DFT results

crystal  space group  system  method  result  experiment
C$_{8}$H$_{16}$N$_{2}$O$_{8}$S$_{2}$  P$\bar{1}$, no. 2  -1.5% [001] uniaxial strain, lateral dimensions fixed  HSE06+D3  computed E$_{g}$^dir 4.760 eV  -
RbBeSb  P6$_{3}$/mmc, no. 194  -  WC  computed E$_{g}$^dir 0.715 eV  -
CdZrN$_{2}$  I4$_{1}$/amd, no. 141  uniaxial [001] strain of +0.5%  HLE17  computed E$_{g}$^dir 1.909 eV  -
AgCuIn$_{2}$Te$_{4}$  I$\bar{4}$, no. 82  -  r2SCAN0  computed E$_{g}$^dir 1.726 eV  -
SrCu$_{2}$O$_{2}$  I4$_{1}$/amd, no. 141  +2% equibiaxial strain in (100)  PBEsol  computed E$_{g}$^dir 1.715 eV  unstrained SrCu2O2 (I41/amd): band gap = 3.34 eV (polycrystal, spectroscopic ellipsometry)
Mg$_{2}$PtO$_{4}$  Cmmm, no. 65  -  LDA  computed E$_{g}$^dir 1.902 eV  -
wolframite-type ScTaO$_{4}$  P2/c, no. 13  uniaxial [010] strain of +2.4%  HSE06  computed E$_{g}$^dir 5.717 eV  -
Zn$_{2}$Pb$_{2}$GeO$_{8}$  C2/m, no. 12  with the lattice vectors of Zn$_{2}$Sn$_{2}$GeO$_{8}$  LDA  computed E$_{g}$^dir 0.427 eV  -
InGa$_{7}$Te$_{3}$Se$_{5}$  P3m1, no. 156  -3% equibiaxial strain in (0001)  r2SCAN50  computed E$_{g}$^dir 3.277 eV  -
V$_{2}$MoO$_{8}$  Cmm2, no. 35  -  PBEsol  computed E$_{g}$^dir 1.199 eV  -
C$_{8}$H$_{10}$N$_{14}$O$_{4}$  P$\bar{1}$, no. 2  +2% equibiaxial strain in (001)  HSE06+D3  computed E$_{g}$^dir 3.489 eV  -
SnSb$_{2}$O$_{6}$  P$\bar{3}$1m, no. 162  -  mBJ  computed E$_{g}$^dir 2.222 eV  -
RbMgIrCl$_{6}$  P312, no. 149  -  LDA+SOC  computed E$_{g}$^dir 1.975 eV  -
monoclinic Ag2Cu2AlInGa2Se4Te4  C2  -1% (100) biaxial strain  rMS-RPBEl  computed E$_{g}$^dir 0.408 eV  -
Cs3RbOI2  Immm  -1% biaxial strain in the (001) plane  HSE06  computed E$_{g}$^dir 1.948 eV; energy relative to the unstrained structure 0.712 meV/atom; avg. in-plane stress (+ = tension) -0.234 GPa  -
Cu$_{3}$AgCd$_{2}$Si$_{2}$S$_{8}$  C2, no. 5  -  HSE06  computed E$_{g}$^dir 2.241 eV  -